Calculated properties

DFT (PBE) gives inverse perovskite AuK₃O a volume of 30.0 Å3/atom. Experimentally, it has a volume of 28.78 Å³/atom (diffraction).
DFT (PBEsol) gives Al₃Cu₂ (P3̄m1) (+1% biaxial strain in the (0001) plane) a volume of 14.7 Å3/atom.